First-principles data

Formula	Symmetry	Functional	Remark	Result	lab value
Nb₃Mo₃NiAl	No. 25	HISS	-	density of states within about 0.2 eV of the Fermi level 0.814 states/eV per atom	-
ordered Hf₀.₂Zr₀.₈	No. 71	WC	-	density of states within about 0.2 eV of the Fermi level 0.940 states/eV per atom	-
MgCdSe2	P4/mmm	DFT-r2SCAN	without LO-TO splitting	highest zone-center phonon frequency 176 cm-1	-
LuB2C2	P4/mbm	DFT-PBEsol	-	volume 9 Å³/atom	volume 9.76 Å³/atom (diffraction)
La2YCu3O6	C2/m	DFT-HSE06	-	density 5.282 g/cm³; mean distance to the nearest neighbour 1.960 Å; lattice constant a 6.450 Å; lattice constant b 11.17 Å; lattice constant c 6.094 Å; β of the conventional cell 110.7 °	-
LaScSe2	R-3m	DFT-HSE06	doubtful: it includes the strain energy of another functional's geometry	formation energy -2.0 eV/atom	-
NaCu₃O₂	No. 3	DFT-PBEsol	-	mean electron effective mass 1.71 m_e	-
MgGeZn₂O₄	No. 25	rVV10	-	mean electron effective mass 0.65 m_e	-